Calculated properties

Compound & Symmetry & System & Method & Remark & Result & expt. \\
\hline
Y$_{6}$Al$_{2}$O & Fm-3m & (111) surface plane, 5.5 Å film & GGA-PBEsol & - & density of states within about 0.2 eV of the Fermi energy 1.188 states/eV per atom & - \\
BeZnSe$_{2}$ & P-4m2 & neutral native Be interstitial (Be$_\text{i}$), 32-atom cell, from the pure elements & HSE06 hybrid DFT & doubtful: it includes the strain energy of another functional's geometry & E$_{form}$ 3.85 eV & - \\
ordered Hf$_{0.5}$Ti$_{0.5}$As$_{0.5}$P$_{0.5}$ & P6$_{3}$mc & neutral native Ti interstitial (Ti$_\text{i}$), 32-atom cell & optB88-vdW & - & density of states within about 0.4 eV of the Fermi energy 0.420 states/eV per atom & - \\
NbAu$_{2}$ & P6/mmm & Fe substitutional on Au (Fe$_\text{Au}$), 1 in 18 & r²SCAN+rVV10 & doubtful: it includes the strain energy of another functional's geometry & substitutional energy 0.70 eV & - \\
Zr$_{5}$Te$_{3}$S & Cm & - & PET-OMat-S (machine-learned potential) & - & v$_{t}$ (polycrystal) 2.463 km s⁻¹; Debye temperature from elastic wave velocities 282.0 K & - \\
Y$_{2}$Pt$_{3}$NiGe$_{4}$ & C222 & Ga substitutional on Ge (Ga$_\text{Ge}$) (site 2 of 3), 1 in 12 & GGA-PBEsol & - & a 5.843 angstrom; lattice constant b 5.867 angstrom; unit cell dimension c 10.26 angstrom; avg. dopant–NN distance (8 neighbors) 2.713 angstrom; volumetric strain based on volume per atom 0.267 % & - \\
Tl$_{2}$VCl$_{5}$F & I4mm & - & PBEsol+DMFT & - & largest screened d-shell local moment in the paramagnetic phase 1.051 μ_B; largest instantaneous d-electron local moment 1.625 μ_B & - \\
GdAu$_{2}$Si$_{2}$ & I4/mmm & (100) surface plane, 6.3 Å film & PET-OMat-S (machine-learned potential) & - & surface energy σ 1.49 J/m^2 & - \\
Y$_{5}$IrRhO$_{12}$ & C2 & - & vdW-DF-C09 & doubtful: it includes the strain energy of another functional's geometry & formation energy -2.94 eV atom⁻¹ & - \\
TiSnPtS$_{6}$ & R3 & freestanding sheet, 3 layers & rVV10 & doubtful & electron affinity 5.63 eV & - \\
MgTi3N & R-3m & - & GGA-PBEsol & - & density of states within about 0.4 eV of the Fermi energy 0.717 states/eV per atom & - \\
ordered LaPSe$_{0.25}$S$_{0.75}$ & Pmn2$_{1}$ & - & PBE0 & doubtful: it includes the strain energy of another functional's geometry & excess enthalpy over a mechanical mixture of Pnma LaPS and Pnma LaPSe 3.954 meV per atom & - \\
T-YNbO$_{4}$ & - & - & DFT-LDA & - & calculated band gap 3.95 eV & YNbO4 (C2/c): band gap = 4.4 eV (transmittance) \\
MoVSe$_{4}$ & P-3m1 & - & rVV10 & - & density of states within about 0.4 eV of the Fermi energy 0.251 states/eV per atom; spin polarization near the Fermi level -28.64 %; largest atomic spin magnetic moment 0.930 μ_B & - \\
Zr$_{5}$Ge$_{3}$ & P6$_{3}$/mcm & Mn substitutional on Zr (Mn$_\text{Zr}$) (8-fold site), 1 in 20 & GGA-PBEsol & - & density of states within about 0.4 eV of the Fermi energy 0.589 states/eV per atom; spin polarization near the Fermi level 5.08 %; total spin magnetic moment of the cell 2.354 μ_B; largest atomic spin magnetic moment 2.519 μ_B & - \\
CaSn$_{2}$S$_{5}$ & Pmmn & freestanding sheet, 1 layer & N12 & - & calculated lowest direct band-gap energy E$_{dir}$ 1.408 eV & - \\
Zr$_{2}$C & P-3m1 & neutral Zr monovacancy (V$_\text{Zr}$), 27-atom cell & HSE06 hybrid DFT & - & density of states within about 0.4 eV of the Fermi energy 0.530 states/eV per atom & - \\
WMnNi$_{2}$ & I4/mmm & (100) surface plane, 5.3 Å film & GGA-PBEsol & - & net spin moment 0.68 μB/atom & - \\
Ag$_{2}$Zn$_{7}$ & P-31m & neutral interstitial H (H$_\text{i}$), 27-atom cell, Zn-rich & DFT-LDA & doubtful: it includes the strain energy of another functional's geometry & E$_{form}$ 0.44 eV & - \\
Ti4PdS8 & C2/m & Br substituting for S (site 1 of 3), 1 in 16 & r²SCAN+SOC & - & density of states within about 0.4 eV of the Fermi energy 0.417 states/eV per atom & - \\
AuPd$_{2}$InSn$_{2}$ & P-3m1 & (10-10) surface plane, 7.9 Å film & HSE06 hybrid DFT & doubtful & WF 4.38 eV & - \\
TiRh4Zn2Ge & P4/mmm & Si substituting for Ge, 1 in 4 & r²SCAN+SOC & - & density of states within about 0.4 eV of the Fermi energy 0.312 states/eV per atom & - \\
Ca$_{2}$Pt$_{3}$ZnSi$_{4}$ & P-4m2 & neutral Zn-on-Si antisite defect (Zn$_\text{Si}$) (site 3 of 3), 40-atom cell & OFR2 & - & density of states within about 0.4 eV of the Fermi energy 0.383 states/eV per atom & - \\
GeSeS & Pc & - & GLLB-SC & - & CBM effective mass 0.68 m0 & - \\
B3 BeSe & - & Sn substitutional on Be (Sn$_\text{Be}$), 1 in 16 & GGA-PBEsol & - & substitutional energy 3.31 eV & - \\
rutile GeO$_{2}$ & P4$_{2}$/mnm & Mo substitutional on Ge (Mo$_\text{Ge}$), 1 in 16 & r2SCAN meta-GGA & - & total spin magnetic moment of the cell 2 μ_B & - \\
BaV$_{2}$CoO$_{8}$ & P-3 & (10-10) surface plane, 8.9 Å film & HSE06 hybrid DFT & doubtful: this k-mesh is coarse for a metal & electron affinity 7.24 eV & - \\
Mo$_{5}$Ir$_{4}$Rh & P4/mmm & - & PBEsol+SOC & - & density of states within about 0.4 eV of the Fermi energy 0.648 states/eV per atom & - \\
ordered GaP$_{0.4}$As$_{0.4}$Sb$_{0.2}$ & Cm & - & r2SCAN meta-GGA & - & CBM effective mass 0.07 m0 & - \\
AuGaS$_{2}$ & R-3m & (11-20) surface plane, 5.4 Å film & HSE06 hybrid DFT & doubtful: the cell's symmetry or starting geometry may have kept it from a lower structure & IP 6.53 eV & - \\
CoTi$_{2}$S$_{4}$ & C2/m & (010) surface plane, 8.3 Å film & GGA-PBEsol & doubtful & net spin moment 0.01 μB/atom & - \\
CrV$_{2}$S$_{4}$ & P-1 & - & DFT-LDA & - & density of states within about 0.4 eV of the Fermi energy 0.587 states/eV per atom; largest atomic spin magnetic moment 2.524 μ_B & - \\